Simulation summary

monoclinic HBr₂ [#14] | r2SCAN+rVV10 | volume: 25.7 Å³ per atom
orthorhombic CaCdMn₂O₆ [#31] | r2SCAN | mass per unit volume: 5.82 g/cm^3 | E_compound − E_competing phases: 52 meV atom⁻¹ | cohesive energy E_c: 4.82 eV per atom
orthorhombic caesium nitrite [#44] | r2SCAN+rVV10 | E_f: -1.01 eV per atom; vs experiment: CsNO2 (cubic, Pm-3m): formation enthalpy = -369.4 kJ/mol, or -0.9571 eV/atom (298 K)
tetragonal calcium titanium oxide [#140] | r2SCANh | calculated minimum vertical gap between the valence and conduction bands: 3.61 eV | mass per unit volume: 4.07 g/cm^3 | E_compound − E_competing phases: 17 meV atom⁻¹; vs experiment: CaTiO3 (orthorhombic perovskite, Pnma): smallest direct gap = 3.5 eV (Gamma-Gamma, approximate); CaTiO3 (orthorhombic, Pnma): density = 4.1 g/cm³
TiAl2 [I41/amd] | r2SCAN | volume: 15.7 Å³ per atom; vs experiment: TiAl2 (Cmmm): volume = 16.09 Å³/atom (diffraction)
TiV4C4 [I4/m] | PBEsol | volume: 9.9 Å³ per atom
orthorhombic Li₇Mn₅As₆ [#21] | r2SCAN | E_f: -0.69 eV per atom
monoclinic TlAl₂AsO₆ [#12] | r2SCAN+rVV10 | modulus of elasticity in shear: 41 GPa | elastic modulus (E): 105 GPa
orthorhombic Sr₂PdH₄ [#36] | r2SCAN | volume: 15.7 Å³ per atom
tetragonal DyTiGe [#129] | PBE (remark: 4f moments left out) | magnetization M: 0.07 μ_B/atom
Ra2Sn [Pnma] | r2SCAN | mass per unit volume: 6.48 g/cm^3 | E_compound − E_competing phases: -54 meV atom⁻¹ | cohesive energy E_c: 2.69 eV per atom
rhombohedral FeMoCl₆ [#146], transition: Curie | r2SCAN+U linear response, Monte Carlo | T_C from linear-response J_ij: 310 K
orthorhombic UReOs [#63], NSP calculation | r2SCAN | E_f: -0.04 eV per atom
cubic EuGeO₃ [#221] | r2SCAN (remark: the magnetic order is undecided) | largest local moment: 6.69 Bohr magnetons | saturation magnetic polarisation J_s: 1.41 T | absolute value of the spin polarization at E_F: 96 % | ferromagnetic stabilization energy relative to the lowest competing magnetic order: 3 meV per magnetic atom
NaCa2SbH2 [Cmcm] | r2SCAN | mass per unit volume: 2.93 g/cm^3 | cohesive energy E_c: 2.84 eV per atom
trigonal ordered GaSe₀.₂₅S₀.₇₅ [#156] | r2SCAN+rVV10 | E_f: -0.74 eV per atom